Calculated properties

At the r²SCAN level, BeCd$_{3}$Te$_{4}$ (I-42m) shows a formation energy of -0.52 eV per atom. At the HSE06+D3(BJ) level, S$_{6}$Sn$_{2}$Zr (R-3) shows a formation energy of -0.96 eV per atom. According to PET-OMat-S (machine-learned potential), CoPt$_{8}$ (I4/mmm) has a formation energy of -0.05 eV per atom. At the PBEsol level, Cd$_{3}$HgSe$_{4}$TeZn (Cm) shows a formation energy of -0.47 eV per atom. According to PET-OMAD-S (machine-learned potential), In2Al2As3Sb (Amm2) has a formation energy of -0.23 eV per atom. According to rev-vdW-DF2, BaSn2N2 (R-3m) has a formation energy of -0.22 eV per atom. According to PET-MAD-S 1.6 (machine-learned potential), W3NbC4 (Cmm2) has a formation energy of -0.27 eV per atom. According to r²SCAN+D4, F$_{4}$O$_{2}$Rb$_{2}$Te (C2/m) has a formation energy of -2.27 eV per atom. According to r²SCAN, AgGaSn2 (P4/mmm) has a formation energy of 0.18 eV per atom. At the PBEsol level, AlAuZr (F-43m) shows a formation energy of -0.59 eV per atom. According to WC, ClInO$_{3}$Sr$_{2}$ (P4/nmm) (remark: doubtful: it includes the strain energy of another functional's geometry) has a formation energy of -2.36 eV per atom. According to r²SCAN, Na$_{6}$O$_{2}$S (P-31m) has a formation energy of -1.26 eV per atom. According to HSE06, Ti3Ru4Ta (Pmmm) (remark: doubtful: it includes the strain energy of another functional's geometry) has a formation energy of -0.90 eV per atom. According to PET-OMat-S+D3(BJ) (machine-learned potential), CsCdP (P4/nmm) has a formation energy of -0.35 eV per atom. At the PBEsol level, F$_{4}$KSc (P4/mmm) shows a formation energy of -3.52 eV per atom. At the LDA level, Ge$_{4}$N$_{3}$P$_{5}$ (R3) shows a formation energy of 0.10 eV per atom. At the r²SCAN+SOC level, In$_{4}$La$_{3}$S$_{12}$Y (Pm) shows a formation energy of -1.63 eV per atom. According to PBEsol, β-C$_{2}$CuRb has a formation energy of 0.37 eV per atom. According to MS-B86bl, Al$_{4}$IrNi$_{2}$Ru (Pmm2) has a formation energy of -0.79 eV per atom. According to r²SCAN, Mn2FeMoO6 (R3) (remark: doubtful) has a formation energy of -1.88 eV per atom. In the lab, AlLiO2 (P41212) shows a formation enthalpy of -1190 kJ/mol (298 K, Kubaschewski's thermochemical tables). At the PBEsol level, AlLiO$_{2}$ (P3m1) shows a formation energy of -2.79 eV per atom. According to LAK, Al$_{5}$InP$_{3}$Sb$_{3}$ (P3m1) (remark: doubtful: it includes the strain energy of another functional's geometry) has a formation energy of -0.34 eV per atom. According to PBEsol, Ga$_{2}$PoSe$_{4}$ (I4/m) has a formation energy of -0.44 eV per atom. At the LDA level, AgCuIn$_{2}$Te$_{4}$ (I-42m) shows a formation energy of -0.12 eV per atom. At the optB86b-vdW level, ordered MoSe$_{1.25}$Te$_{0.75}$ (P3m1) shows a formation energy of -0.50 eV per atom. At the PBEsol level, Be$_{2}$Se$_{4}$TeZn$_{3}$ (Imm2) shows a formation energy of -0.61 eV per atom. According to MS-B86bl, MgSe$_{2}$Sn$_{3}$Te$_{2}$ (R3m) (remark: doubtful: it includes the strain energy of another functional's geometry) has a formation energy of -0.45 eV per atom. At the vdW-DF-cx level, Ag$_{3}$Cu$_{2}$ (C2/m) shows a formation energy of 0.11 eV per atom. At the PET-OMat-S (machine-learned potential) level, Ta3NbW2C3 (P3m1) shows a formation energy of -0.42 eV per atom. According to PBEsol, O$_{4}$SnSr$_{2}$ (Pbam) has a formation energy of -2.46 eV per atom. At the PBEsol level, ordered MgSe$_{0.5}$Te$_{0.5}$ (P3m1) shows a formation energy of -1.00 eV per atom. At the PBEsol level, F$_{6}$FeMn (R-3) (remark: not the ground state) shows a formation energy of -2.24 eV per atom.